Simulation summary

1. CuPt-ordered In2PAs (11-20) (No. 160), film thickness 6.3 Å: HSE calculated smallest direct gap 1.403 eV
2. BaCd2P2 (P-3m1), (10-11) surface, 6.9 Å film: LAK calculated smallest direct gap 1.668 eV [expt.: bulk BaCd2P2 (P-3m1): band gap = 1.46 eV (powder, photoluminescence)]
3. aragonite-type SrCO3 (001), film thickness 12.7 Å: HSE calculated smallest direct gap 4.928 eV
4. MgZnO2 (11-20) (No. 156), film thickness 4.9 Å: PBEsol+D3 calculated smallest direct gap 2.250 eV [expt.: MgZnO2 (alloy, P63mc): band gap = 4.5 eV (film)]
5. GeSiO4 (001) (No. 5), film thickness 19.0 Å: HSE06@PBE calculated smallest direct gap 4.735 eV
6. PbBr2 (100) (No. 136), film thickness 17.6 Å: HSE06@PBE (remark: doubtful: the step to a band edge, which was taken from another method's bands, may not hold here) calculated smallest direct gap 3.567 eV [expt.: bulk PbBr2 (Pnma): band gap = 4.1 eV (8 K, two-photon excitation spectroscopy)]
7. Cd2As2O7, thin film exposing the (110) face, ca. 11 Å thick: r²SCAN calculated smallest direct gap 2.821 eV
8. Sb4S3Te3 (No. 12), freestanding sheet, thickness of 2 layers: HSE06@PBE calculated smallest direct gap 0.642 eV
9. BiInSe3 (No. 12), freestanding sheet, thickness of 2 layers: HSE06@PBE calculated smallest direct gap 0.905 eV
10. α-cristobalite GeO2 (No. 92): PBE+D3(BJ) calculated smallest direct gap 2.866 eV [expt.: GeO2 (rutile, P42/mnm): band gap = 4.68 eV]
11. thortveitite-type Mg2As2O7 (110) (No. 12), film thickness 10.3 Å: HSE06@PBE (remark: doubtful: differences from other cells or methods may come from unequal k-meshes, smearings or other settings) calculated smallest direct gap 5.114 eV
12. Zn4SSeTe2 (No. 156): HSE06@PBE calculated smallest direct gap 1.311 eV
13. zabuyelite (Li2CO3) (No. 15), (001) face, film thickness 11.2 Å: PBE0@PBE calculated smallest direct gap 7.723 eV [expt.: bulk Li2CO3 (C2/c): optical gap = 7.5 eV (roughly, between 7.1 and 7.6 eV by the onset's assumed shape, at 295 K, by reflection electron energy loss spectroscopy)]
14. InAlSb2 (P3m1), (11-20) surface, 4.5 Å film: HSE06@PBE calculated smallest direct gap 2.047 eV
15. InSb, thin film exposing the (110) face, ~14 Å thick, outermost Sb replaced by As: PBEsol+D3(BJ) calculated smallest direct gap 0.547 eV
16. SiC (No. 187), freestanding sheet, thickness of 3 layers: r²SCAN+rVV10 calculated smallest direct gap 2.229 eV [expt.: bulk SiC (3C, F-43m): smallest direct gap = 6.0 eV (298 K)]
17. Sr2PdO3 (010) (No. 71), film thickness 4.0 Å: r²SCAN calculated smallest direct gap 0.952 eV
18. Mo2SeTe3 (No. 11), freestanding sheet, thickness of 2 layers: r²SCAN+rVV10 calculated smallest direct gap 1.153 eV
19. HfZrO4 (No. 59): LDA calculated smallest direct gap 4.164 eV
20. chalcopyrite AgGaS2 (I-42d), (110) surface, 4.1 Å film: GGA-PBEsol calculated smallest direct gap 2.635 eV [expt.: bulk AgGaS2 (chalcopyrite, I-42d): band gap = 2.7 eV (298 K)]
21. zinc-blende AlP (110) (No. 216), film thickness 7.8 Å: GGA-PBE calculated smallest direct gap 1.817 eV [expt.: bulk AlP (zincblende, F-43m): smallest direct gap = 3.62 eV (300 K, excitonic gap, photoluminescence)]
22. CdZnS2 (R3m): PBE0@PBE calculated smallest direct gap 2.954 eV
23. SnSb2Te4 (No. 166), freestanding sheet, layer number N = 1: LDA calculated smallest direct gap 0.732 eV
24. α-CsReO4 (001), film thickness 7.3 Å: r²SCAN calculated smallest direct gap 4.691 eV